intermetallic YCo<sub>3</sub> (R-3m, No. 166) by r2SCAN -> maximum local moment m<sub>max</sub> 1.87 μ_B, magnetization 0.80 T, magnitude of the spin polarisation of the Fermi-level density of states 51 %, ferromagnetic stabilization energy relative to the lowest competing magnetic order 62 meV per magnetic atom [expt.: ordered moment = 0.55 μB (single crystal, for Co, polarised neutron diffraction), saturation moment per atom = 0.38 μB (crystalline, average Co moment)]
copper titanium sulfide (CuTiS<sub>2</sub>) (R3m, No. 160), no spin by r2SCAN -> mean atomic volume 16.4 Å³ per atom
Mg<sub>2</sub>ScAl<sub>5</sub>Te<sub>5</sub>S<sub>6</sub> (R-3m, No. 166) by HSE06+D3 -> ΔE<sub>f</sub> -1.11 eV atom⁻¹
hafnium zirconium nitride (Hf<sub>2</sub>ZrN<sub>4</sub>) (I-42d, No. 122) by r2SCAN -> bulk elastic modulus 209 GPa
BaInI3 (Pnma) by r2SCAN -> bulk elastic modulus 14 GPa
cesium cobalt arsenide (CsCo<sub>4</sub>As<sub>12</sub>) (Im-3, No. 204) by r2SCAN -> maximum local moment m<sub>max</sub> 0.32 μ_B, magnetization 0.04 T, magnitude of the spin polarisation of the Fermi-level density of states 100 %, ferromagnetic stabilization energy relative to the lowest competing magnetic order 16.2 meV per magnetic atom
Be2PCl (I-42d) by r2SCAN -> ΔE<sub>f</sub> -0.67 eV atom⁻¹
NaCaHO (Pm, No. 6) by r2SCAN -> mean atomic volume 13.8 Å³ per atom
In<sub>2</sub>Zr<sub>6</sub>P<sub>3</sub>Se<sub>6</sub> (P6<sub>3</sub>/m, No. 176) by r2SCAN -> net spin moment 0.00 Bohr magnetons per atom
Cu₂AuTe₃ (Cmcm, #63) by r2SCAN+D4 -> crystallographic density D<sub>x</sub> 7.87 g cm⁻³, energy above the convex hull of competing phases 85 meV atom⁻¹, DOS at the Fermi level 0.40 per eV per atom
KSr2YTe4 (Cmmm), neutral Te vacancy, Te-rich by r2SCAN+rVV10 -> ΔE<sub>f</sub> 4.59 eV
lanthanum uranium oxide (La<sub>2</sub>UO<sub>6</sub>) (C2/m, No. 12) by r2SCAN -> net spin moment 0.00 Bohr magnetons per atom
Mn5Al8 (I-43m) by r2SCAN -> crystallographic density D<sub>x</sub> 4.41 g cm⁻³, energy above the convex hull of competing phases 11 meV atom⁻¹, cohesive energy (E<sub>coh</sub>) 3.73 eV atom⁻¹, DOS at the Fermi level 0.35 per eV per atom
chromium molybdenum oxide (CrMo<sub>2</sub>O<sub>6</sub>) (P4<sub>2</sub>/mnm, No. 136) by r2SCAN+U -> crystallographic density D<sub>x</sub> 5.75 g cm⁻³, energy above the convex hull of competing phases 4 meV atom⁻¹
alpha-Si<sub>3</sub>N<sub>4</sub> (P31c, No. 159), (3-1-21) surface plane by r2SCAN (remark: may be polar) -> γ<sub>surf</sub> 3.01 J/m^2 [expt.: Si3N4 (phase not stated): mean surface energy = 1.8 J/m² (powder, clean, not oxidised)]
SiPCl (P6<sub>3</sub>, No. 173) by r2SCAN -> crystallographic density D<sub>x</sub> 1.89 g cm⁻³, cohesive energy (E<sub>coh</sub>) 3.79 eV atom⁻¹
intermetallic MnRh<sub>2</sub>Zn (Fm-3m, No. 225) by r2SCAN -> bulk elastic modulus 187 GPa
Sc4GeAs2Te4 (P2/m) by r2SCAN+rVV10 -> mean atomic volume 25.8 Å³ per atom
hafnium nickel antimonide (Hf<sub>3</sub>Ni<sub>3</sub>Sb<sub>4</sub>) (I-43d, No. 220) by r2SCAN+rVV10 -> net spin moment 0.00 Bohr magnetons per atom
Rb2SrTaO3N (Pc) by DD-RSH-CAM with spin-orbit coupling -> calculated band-gap energy 5.67 eV
strontium tungsten oxide (SrWO<sub>4</sub>) (P4/nbm, No. 125) by HSE06 -> calculated band-gap energy 5.36 eV
sulvanite-type Cu<sub>3</sub>TaTe<sub>4</sub>, Vac<sub>Cu</sub><sup>×</sup> defect by r2SCAN+rVV10 -> change in total cell magnetization due to one vacancy 0.00 μ_B
Tl<sub>4</sub>Al<sub>2</sub>SiTe<sub>2</sub>S<sub>5</sub> (P-1, No. 2) by G0W0 from r2SCAN -> quasi-particle gap from single-shot GW 1.58 eV
ε-Cu<sub>3</sub>Sn (Pmmn, No. 59), H<sub>i</sub> defect by r2SCAN -> H–host binding energy for a single guest atom -0.79 eV, relaxation volume of one H interstitial 4.1 Å³, change in total magnetic moment of the cell on adding one H atom 0.00 μ_B